crystal; symmetry; system; method; remark; result; measured
SnZn5S6; P3m1; -; PBE; -; average electron effective mass 0.77 mₑ; -
PdTh; Pnma; -; r2SCAN; -; maximum first-shell bond length around thorium 3.161 Å; -
Cu4ICl3; P-43m; -3% biaxial strain in the (111) plane, other dimensions held; r2SCAN; -; average electron effective mass 0.27 mₑ; -
VTa₂C₃; C2/m; C2/m atomic arrangement; PET-OMat-S (machine-learned potential); -; formation enthalpy -0.55 eV/atom; -
CsRbSiBrI5; Imm2; -; r2SCAN; -; "lattice parameter a 8.069 Å; cell length b 8.119 Å; unit-cell parameter c 11.28 Å; ρ 4.319 g/cm3; mean NN distance 2.922 Å; minimum first-shell coordination distance d_min of Rb 4.006 Å"; -
NbTiHfN₃; I4mm; -; PET-OMat-S (machine-learned potential); -; min. optical phonon freq. at Γ (imag. as negative) 121.9 1/cm; -
SnTiN2; R-3m; at 15 GPa; WC; -; ⟨vF⟩ 2.753 10⁵ m/s; -
MoO3; -; sheet, +1% uniaxial strain in its plane, at right angles to a shortest lattice vector; PW91+SOC; -; electron affinity 6.59 eV; -
TiNb₂Hf₂C₅; I4mm; at 4 gigapascals; PBEsol; -; dilatation ΔV/V -1.377 %; -
CuGaBTe4; I-4; -; PET-OMAD-S (machine-learned potential); -; atomic volume 25.1 Å³/atom; -
Al₂GaN₃; Immm; -; PET-MAD-S 1.6 (machine-learned potential); -; min. optical phonon freq. at Γ (imag. as negative) 195.1 1/cm; -
PdSe₂; Pa-3; -; rVV10; -; "lattice parameter a 6.336 Å; ρ 6.903 g/cm3; mean NN distance 2.527 Å; minimum first-shell coordination distance d_min of Se 2.464 Å; maximum first-shell bond length around selenium 2.655 Å"; PdSe2 (distorted pyrite-type orthorhombic, Pbca): density = 6.77 g/cm³
Ti2TaMo3; Cmmm; -2% biaxial strain in the (001) plane; PBEsol; -; "maximum first-shell bond length around molybdenum 3.201 Å; strain perpendicular to the (001) plane 2.372 %"; -
Na₃SbS₃; R3c; at 2 gigapascals; PBEsol; -; dilatation ΔV/V -6.494 %; -
matlockite (PbFCl); -; (001) in-plane biaxial strain of +3%; HSE06@PBE; -; calculated band gap 4.51 eV; unstrained PbFCl (P4/nmm): band gap = 5.2 eV (single crystal, reflection spectroscopy)
AuAlPt2F12; P-1; -; r2SCAN; -; mh* (harmonic average over directions) 3.678 mₑ; -
ScBN2; R3m; -; HSE06; -; calculated band gap 3.65 eV; -
Al₂GaInO₆; R3; uniaxial [11-20] strain of -1.5%; MACE-MPA-0 (machine-learned potential); -; "strain energy per atom 1.949 meV per atom; uniaxial stress σ (positive in tension) -4.171 GPa"; -
GaInN₂; P-4m2; -; PBE+D4; without LO-TO splitting; highest-frequency Γ mode without LO–TO splitting 612 1/cm; -
VSe; P63/mmc; on the lattice of VP; PBE; doubtful; ⟨vF⟩ 3.767 10⁵ m/s; -
trigonal Se; P3221; +6.75% shear strain between [1-100] and [0001]; HSE06; -; calculated minimum direct band gap 0.982 eV; unstrained Se (P3221): smallest direct gap = 1.95 eV (at an unstated temperature)
Hf3TiCN3; P4mm; +1% biaxial strain in the (110) plane; rev-vdW-DF2; -; DOS within ~0.2 eV of EF 0.314 states/eV per atom; -
γ-P₃N₅; Imm2; at 2 gigapascals; HSE06@PBE; -; calculated band gap 4.15 eV; P3N5 (amorphous): optical gap = 5.1 eV (film, approximate value)
ZnSiO₃; Ibam; -; LDA; -; mh* (harmonic average over directions) 1.611 mₑ; -
VCoPb₂O₆; C2/m; -; r2SCAN; -; largest atomic spin magnetic moment 2.940 μB; -
Hf₂S₃Se; P3m1; -; HSE06@PBE; -; calculated band gap 1.31 eV; -
Zn6MoWN8; Pm; +1.5% biaxial strain in the (010) plane; LAK; -; calculated minimum direct band gap 2.906 eV; -
TiS2; P-3m1; -2.4% uniaxial strain along [1-100]; PBE+D3(BJ); -; avg. transverse strain εT 0.440 %; -
Na₃ClI₂; P-3m1; (0001) in-plane biaxial strain of +3%; PBE+D3; -; "strain energy per atom 4.870 meV per atom; mean in-plane stress σ∥ (positive = tensile) 0.893 GPa"; -
Zn₃CdS₃Se; Pm; (001) in-plane biaxial strain of +1.5%, no out-of-plane cell relaxation; HSE06@PBE; -; calculated minimum direct band gap 2.587 eV; -
Pd₂CoMn; Pmmm; -; LDA; -; total magnetic moment per atom 0.00 μB/atom; -
ZnS; R3m; +4.5% shear, axes [11-20] and [0001]; Stillinger-Weber (force field); -; "strain energy per atom 2.748 meV per atom; τ 1.037 GPa"; -